First-principles data

Within r²SCAN+rVV10, SiTe [R3m] is found to have a calculated density of 5.20 g cm⁻³, a ΔE vs. competing phases of 317 meV per atom, a cohesive energy of the solid of 3.41 eV per atom and a DOS(E_F) of 0.03 per eV per atom.
trigonal Ga2V4O9 [P-3c1] was studied in r²SCAN+rVV10, where its ΔH_f equals -2.48 eV per atom.
Within r²SCAN+D4, tetradymite-type Hf2PTe2 is found to have a shear modulus of elasticity of 27 GPa and an elastic modulus of 66 GPa.
orthorhombic ordered ScSe0.25S0.75 [Cmmm] was studied in LDA, where its bulk modulus B_0 equals 112 GPa.
Within r²SCAN, orthorhombic LaNiCd [Cmcm] is found to have a bulk modulus B_0 of 60 GPa.
Within r²SCAN+U, orthorhombic Cu2NiTeO6 [I212121] is found to have a V/N of 10.9 Å³ per atom.
Within r²SCAN+U, triclinic Zn7BeFe4(PO4)8 [P1] (remark: the magnetic order is undecided) is found to have a net spin moment of 0.31 μ_B/atom.
Within the study of doping limits (r²SCAN+rVV10, against HSE06's band edges), CuGaSnS4 [P4122] is found to have a lowest Fermi level attainable by p-type doping, referenced to the VBM of 0.86 eV and an n-type doping limit (E_CBM − E_F) of 0.02 eV.
In experiments on CdTe0.2Se0.8 (alloy, P63mc), the band gap is 1.56 eV (film, optical absorption). trigonal ordered CdTe0.2Se0.8 [P3m1] was studied in HSE06, where its computed energy gap equals 0.86 eV.
Within r²SCAN, a (21-31) slab of hexagonal BaPt3Cu2 [P6/mmm] is found to have a specific surface energy of 1.48 J/m2.
Within PBEsol, Ti3GaC2 [P63/mmc] is found to have a calculated density of 5.37 g cm⁻³, a ΔE vs. competing phases of -9 meV per atom and a DOS(E_F) of 0.30 per eV per atom.
monoclinic Mg31NbC48 [Cm] was studied in r²SCAN, where its calculated density equals 2.72 g cm⁻³, its ΔE vs. competing phases equals 145 meV per atom and its cohesive energy of the solid equals 5.18 eV per atom.